{"compound": "Cd6HfO8", "space_group": "Fm-3m", "system": "at 2 GPa", "method": "DFT-HSE06", "cell length a [Å]": 9.366, "mass per unit volume [g/cm³]": 7.931, "⟨dNN⟩ [Å]": 2.222, "⟨d⟩ from the Hf site to its 6 NNs [Å]": 2.085}
{"compound": "cesium iridium fluoride (Cs2IrF6)", "space_group": "Fm-3m", "system": "+2% biaxial strain in the (111) plane", "method": "DFT-r2SCAN", "cell length a [Å]": 9.076, "mass per unit volume [g/cm³]": 5.087, "⟨dNN⟩ [Å]": 2.231, "shortest bond length from Cs to its first coordination sphere [Å]": 3.183, "distance from Cs to its farthest first-shell neighbor [Å]": 3.263, "perpendicular strain ε⊥ along the (111) normal [%]": -1.863}
{"compound": "lanthanum manganese ruthenium phosphide (LaMnRuP2)", "space_group": "F222", "method": "DFT-PBEsol", "cell length a [Å]": 5.647, "cell parameter along the b axis [Å]": 10.11, "c-axis lattice parameter [Å]": 16.94, "mass per unit volume [g/cm³]": 7.351, "⟨dNN⟩ [Å]": 2.415}
{"compound": "intermetallic EuCuBi", "space_group": "P63/mmc", "experiment": "a = 4.622, c = 8.536 Å", "method": "DFT-PBEsol", "cell length a [Å]": 4.575, "c-axis lattice parameter [Å]": 8.110, "mass per unit volume [g/cm³]": 9.588, "⟨dNN⟩ [Å]": 2.871}
{"compound": "barium tantalum oxide (BaTaO3)", "space_group": "Pm-3m", "method": "DFT-r2SCAN", "cell length a [Å]": 4.096, "mass per unit volume [g/cm³]": 8.851, "⟨dNN⟩ [Å]": 2.218}
{"compound": "intermetallic LaZn2", "space_group": "Imma", "system": "+0.75% biaxial strain in the (010) plane", "experiment": "LaZn2 (Imma): a = 4.689, b = 7.638, c = 7.593 Å (diffraction, on the paper's own axes)", "method": "DFT-PBEsol", "cell length a [Å]": 4.639, "cell parameter along the b axis [Å]": 7.473, "c-axis lattice parameter [Å]": 7.338, "mass per unit volume [g/cm³]": 7.041, "⟨dNN⟩ [Å]": 2.762, "shortest bond length from Zn to its first coordination sphere [Å]": 2.588}
{"compound": "intermetallic HfFeAl5", "space_group": "P4/mmm", "method": "DFT-r2SCAN", "cell length a [Å]": 4.081, "c-axis lattice parameter [Å]": 6.650, "mass per unit volume [g/cm³]": 5.536, "⟨dNN⟩ [Å]": 2.544, "shortest bond length from Al to its first coordination sphere [Å]": 2.408, "distance from Al to its farthest first-shell neighbor [Å]": 2.891}
{"compound": "Cr2FeGaN", "space_group": "P4/mmm", "method": "DFT-PBEsol", "cell length a [Å]": 3.763, "c-axis lattice parameter [Å]": 3.743, "mass per unit volume [g/cm³]": 7.631, "⟨dNN⟩ [Å]": 2.032, "shortest bond length from N to its first coordination sphere [Å]": 1.871, "distance from N to its farthest first-shell neighbor [Å]": 1.881}
{"compound": "intermetallic Pd3Cu3Au2", "space_group": "Cmmm", "system": "+2% biaxial strain in the (001) plane", "method": "DFT-r2SCAN", "cell length a [Å]": 7.607, "cell parameter along the b axis [Å]": 8.000, "c-axis lattice parameter [Å]": 3.822, "mass per unit volume [g/cm³]": 12.91, "⟨dNN⟩ [Å]": 2.666, "shortest bond length from Cu to its first coordination sphere [Å]": 2.603}
{"compound": "bismite (Bi2O3)", "system": "-1% uniaxial strain along [100]", "experiment": "Bi2O3 (alpha, monoclinic, P21/c): a = 5.849, b = 8.164, c = 7.504 Å (300 K, synchrotron powder XRD, on the paper's own axes); unstrained Bi2O3 (α (bismite), P21/c): density 9.371 g/cm³ (X-ray)", "method": "DFT-r2SCAN", "cell length a [Å]": 5.822, "cell parameter along the b axis [Å]": 8.235, "c-axis lattice parameter [Å]": 7.497, "mass per unit volume [g/cm³]": 9.316, "⟨dNN⟩ [Å]": 2.159, "shortest bond length from Bi to its first coordination sphere [Å]": 2.133}
{"compound": "intermetallic Ta4Pd", "space_group": "I4/m", "system": "at 7.5 GPa", "method": "DFT-r2SCAN", "cell length a [Å]": 7.096, "c-axis lattice parameter [Å]": 3.346, "mass per unit volume [g/cm³]": 16.37, "⟨dNN⟩ [Å]": 2.786, "shortest bond length from Ta to its first coordination sphere [Å]": 2.780, "distance from Ta to its farthest first-shell neighbor [Å]": 3.346}
{"compound": "titanium manganese chromium oxide (TiMnCrO6)", "space_group": "P312", "method": "DFT-r2SCAN", "remark": "not the ground state", "cell length a [Å]": 4.810, "c-axis lattice parameter [Å]": 4.309, "mass per unit volume [g/cm³]": 4.823}
{"compound": "intermetallic Mo16AgAu", "space_group": "C2/m", "method": "DFT-r2SCAN", "cell length a [Å]": 10.03, "cell parameter along the b axis [Å]": 9.508, "c-axis lattice parameter [Å]": 6.333, "mass per unit volume [g/cm³]": 10.68, "⟨dNN⟩ [Å]": 2.679, "β (conventional cell) [deg]": 108.5}
{"compound": "lithium cadmium indium telluride (LiCd2InTe4)", "space_group": "I-42m", "method": "DFT-PBEsol", "cell length a [Å]": 6.459, "c-axis lattice parameter [Å]": 12.78, "mass per unit volume [g/cm³]": 5.337, "⟨dNN⟩ [Å]": 2.757}
{"compound": "LaBiO2Te", "space_group": "P21/m", "method": "DFT-PBEsol", "cell length a [Å]": 7.136, "cell parameter along the b axis [Å]": 4.138, "c-axis lattice parameter [Å]": 8.025, "mass per unit volume [g/cm³]": 7.453, "⟨dNN⟩ [Å]": 2.501, "β (conventional cell) [deg]": 107.4}
{"compound": "FeRhPd2", "space_group": "P4/mmm", "system": "spins parallel", "method": "DFT-PBEsol", "cell length a [Å]": 3.773, "c-axis lattice parameter [Å]": 3.852, "mass per unit volume [g/cm³]": 11.25, "⟨dNN⟩ [Å]": 2.668}
{"compound": "intermetallic La2Au6Al", "space_group": "P-3m1", "method": "DFT-r2SCAN", "cell length a [Å]": 6.366, "c-axis lattice parameter [Å]": 5.560, "mass per unit volume [g/cm³]": 12.65, "⟨dNN⟩ [Å]": 2.732}
{"compound": "intermetallic Y3ZrIr2Rh2", "space_group": "P4mm", "method": "DFT-r2SCAN", "cell length a [Å]": 3.349, "c-axis lattice parameter [Å]": 13.89, "mass per unit volume [g/cm³]": 10.11, "⟨dNN⟩ [Å]": 2.888}
{"compound": "Hf2SSeTe2", "space_group": "Pmm2", "system": "at 1 GPa", "method": "DFT-r2SCAN", "cell length a [Å]": 3.799, "cell parameter along the b axis [Å]": 12.16, "c-axis lattice parameter [Å]": 7.373, "mass per unit volume [g/cm³]": 7.051, "⟨dNN⟩ [Å]": 2.615, "shortest bond length from Se to its first coordination sphere [Å]": 2.512}
{"compound": "Cu2HgSiS2Se2", "space_group": "Fmm2", "method": "DFT-PBEsol", "cell length a [Å]": 7.853, "cell parameter along the b axis [Å]": 7.898, "c-axis lattice parameter [Å]": 10.54, "mass per unit volume [g/cm³]": 5.868, "⟨dNN⟩ [Å]": 2.280}
{"compound": "SiF4", "space_group": "C2/c", "method": "HSE06+D3", "remark": "doubtful: two programs disagree under rVV10", "cell length a [Å]": 9.002, "cell parameter along the b axis [Å]": 4.430, "c-axis lattice parameter [Å]": 8.502}
{"compound": "intermetallic Mn3Fe2Co2", "space_group": "R3m", "system": "-0.5% biaxial strain in the (0001) plane", "method": "DFT-r2SCAN", "cell length a [Å]": 2.413, "c-axis lattice parameter [Å]": 41.87, "mass per unit volume [g/cm³]": 9.306, "⟨dNN⟩ [Å]": 2.398, "shortest bond length from Fe to its first coordination sphere [Å]": 2.379, "distance from Fe to its farthest first-shell neighbor [Å]": 2.478}
{"compound": "lithium chromium bromide (Li2CrBr4)", "space_group": "C2/m", "system": "+0.8% biaxial strain in the (010) plane", "method": "DFT-HSE06", "cell length a [Å]": 8.012, "cell parameter along the b axis [Å]": 10.67, "c-axis lattice parameter [Å]": 4.001, "mass per unit volume [g/cm³]": 3.752, "⟨dNN⟩ [Å]": 2.590, "shortest bond length from Li to its first coordination sphere [Å]": 2.674}
{"compound": "titanium cobalt arsenide (TiCo2As2)", "space_group": "P-3m1", "system": "+0.5% uniaxial strain along [1-100]", "method": "DFT-r2SCAN", "cell length a [Å]": 3.790, "c-axis lattice parameter [Å]": 5.859, "mass per unit volume [g/cm³]": 7.218, "⟨dNN⟩ [Å]": 2.337, "shortest bond length from Ti to its first coordination sphere [Å]": 2.638, "distance from Ti to its farthest first-shell neighbor [Å]": 2.645}